With DFT (PBE), we obtain for InN (indium mononitride) (P-6m2) a density of 7.856 g/cm³, a mean distance to the nearest neighbour of 2.393 Å, a lattice constant a of 3.265 Å, a lattice constant c of 2.950 Å and a shortest distance from In to another atom of 2.393 Å. In experiments on InN (P63mc), the density is 6.88 g/cm³. With DFT (PBE), we obtain for ZrPt2NiSi4 (Pm) (ε_[001] = -1.2%, uniaxial) a density of states within about 0.2 eV of the Fermi level of 0.542 states/eV per atom, an energy relative to the unstrained cell of 0.465 meV/atom and a uniaxial stress, positive in tension of -0.924 GPa. Calculations on Sn5Ge7Si4 (P3m1) with PET-OMAD-S (machine-learned potential) yield a bulk modulus of 58 GPa. With PET-OMat-S (machine-learned potential), we obtain for Fe2Co3Ga (P4/mmm) ((100) in-plane biaxial strain of +1.5%) an energy relative to the unstrained cell of 3.333 meV/atom and a mean in-plane stress, positive in tension of 3.038 GPa. Calculations on SnSSe (R3m) with DFT (LDA) (remark: doubtful: it relaxed to a cell whose proportions differ from the given one's by over 8%) yield a density of states within about 0.2 eV of the Fermi level of 0.299 states/eV per atom and a mean Fermi velocity of 5.695 10⁵ m/s. With PBE+U, we obtain for SrCr2Ge2O8 (P-3) a lattice constant a of 5.411 Å and a lattice constant c of 8.287 Å. Calculations on ZnSnAs2 (zinc tin diarsenide) (P-4m2) with DFT (LDA) yield a shear modulus (Hill average) of 32.09 GPa, a Young's modulus (Hill average) of 82.62 GPa, an energy relative to the I-42d structure of 4.95 meV/atom, a Poisson's ratio (Hill average) of 0.287, a longitudinal speed of sound in a polycrystal of 4.393 km/s and a transverse speed of sound in a polycrystal of 2.401 km/s. Measurements on ZnSnAs2 (I-42d) find a Young's modulus of 98 GPa and a transverse speed of sound of 2.49 km/s. Calculations on Sr2ZrMnO6 (P4/mmm) with PW91 (remark: not the ground state; doubtful: it includes the strain energy of another functional's geometry) yield a formation energy of -2.91 eV/atom. With PBE+D3(BJ), we obtain for ReMoSe4 (P21/m) a mean distance from the Re site to its 8 nearest neighbours of 2.603 Å. With PET-OMAD-S (machine-learned potential), we obtain for MgZnSi2N4 (P21) (+1.5% (001) biaxial strain, out-of-plane dimension fixed) an energy relative to the unstrained cell of 6.149 meV/atom and a mean in-plane stress, positive in tension of 6.096 GPa. Calculations on CrNiSb (P-62m) with DFT (PBEsol) yield a volume of 15.5 Å³/atom. With rev-vdW-DF2, we obtain for GeSi7C4 (P3m1) a density of states within about 0.4 eV of the Fermi level of 0.206 states/eV per atom. With DFT (PBEsol), we obtain for AuSb2 (Fm-3m) a density of 9.414 g/cm³, a mean distance to the nearest neighbour of 2.933 Å, a lattice constant a of 6.774 Å and a mean distance from the Sb site to its 4 nearest neighbours of 2.933 Å. When it is measured, a = 6.656 Å (diffraction). When AuSb2 (aurostibnite, Pa-3) is measured, the density is 9.9 g/cm³. With hybrid DFT (HSE06), we obtain for ScSi2TaO8 (I-4m2) (-2% uniaxial strain along [001]) a computed smallest direct gap of 5.485 eV. Calculations on HfZrSe4 (Pc) with MACE-MPA-0+D3(BJ) (machine-learned potential) yield a volume of 22.1 Å³/atom. With DFT (PBE), we obtain for Na2PbSnO4 (P-6m2) (external pressure of 10 GPa) a density of states within about 0.2 eV of the Fermi level of 0.127 states/eV per atom. With DFT (r2SCAN), we obtain for RuPd (P4/mmm) a volume of 14.2 Å³/atom. Calculations on Mg3Pb3Zn2S8 (C2/m) with DFT (r2SCAN) yield a mean distance from the Pb site to its 6 nearest neighbours of 2.941 Å. With DFT (PBEsol), we obtain for MnFe3 (R-3m) a formation energy of 0.06 eV/atom. Calculations on In10SbP3As6 (P1) (+3% shear deformation between [001] and [100]) with DFT (PBEsol) yield an energy relative to the unstrained cell of 2.373 meV/atom and a shear stress of 0.965 GPa. With PET-OMAD-S (machine-learned potential), we obtain for Rb2Se (dirubidium selenide) (P63/mmc) (external pressure of 0.5 GPa) (remark: without LO-TO splitting) a highest zone-center phonon of 135 cm-1. Calculations on LiRh3 (Imm2) ((100) in-plane biaxial strain of +1.6%) with DFT (PBE) yield a volume of 13.9 Å³/atom. With DFT (LDA), we obtain for Pb2ZrTiO6 (lead zirconate titanate 50/50) (Pmm2) a computed smallest direct gap of 2.268 eV. Calculations on Hf3TiNb2N6 (P-3m1) with MACE-MPA-0 (machine-learned potential) yield a volume of 11.1 Å³/atom.